According to LDA, PdSeS (P2<sub>1</sub>/c) ((001)-plane biaxial strain: +1%) has a computed band-gap energy of 0.0 eV. Experiment gives unstrained PdSeS (alloy, Pbca) a band gap of 0.65 eV.
According to PBE0@PBE, AgAuF4 (I4/mcm) (+2% biaxial strain in the (001) plane) has a computed band-gap energy of 3.9 eV.
At the HSE06 level, InGaAs2 (P3m1) shows a computed band-gap energy of 0.4 eV. Experiment gives Ga0.5In0.5As (alloy, F-43m) a band gap of 0.72 eV (polycrystal, 300 K, direct, n = 5e16 to 2.5e18 cm-3, photoconductivity).
According to HSE06, Cd<sub>3</sub>S<sub>2</sub>Te (P3m1) (-3% biaxial strain parallel to (0001), zero out-of-plane strain) has a computed band-gap energy of 0.5 eV.
According to PBE, FeCo<sub>9</sub> (P-6m2) (P = 3 GPa) has a computed band-gap energy of 0.0 eV.
At the GW (G0W0 from PBE) level, cubic perovskite barium zirconate (P = 1.5 GPa) shows a computed band-gap energy of 4.6 eV. In experiments on BaZrO3 (perovskite, Pm-3m) at ambient pressure, the band gap is 5.0 eV (powder, optical spectroscopy).
According to PBE, YVAl<sub>6</sub> (Cmcm) (Amm2 ordered phase, 100% dissimilar pairs) has a computed band-gap energy of 0.0 eV.
At the LAK level, wurtzite BP (P63mc) shows a computed band-gap energy of 1.7 eV. When BP (zinc blende, F-43m) is measured, the band gap is 1.97 eV (single crystal, 298 K, indirect, electroluminescence).
According to HSE06@PBE, RbLiSO (P3m1) has a computed band-gap energy of 2.1 eV.
At the HSE06 level, rock-salt lithium chloride (P = 6 GPa) shows a computed band-gap energy of 8.6 eV. As measured, LiCl (Fm-3m) at ambient pressure has a band gap of 9.4 eV.
At the optB88-vdW level, Zn3TlPAs2 (P-6m2) shows a computed band-gap energy of 0.0 eV.
According to r2SCAN, lithium osmate (LiOsO<sub>3</sub>) (R-3c) (+3% biaxial strain parallel to (0001), zero out-of-plane strain) has a computed band-gap energy of 0.0 eV.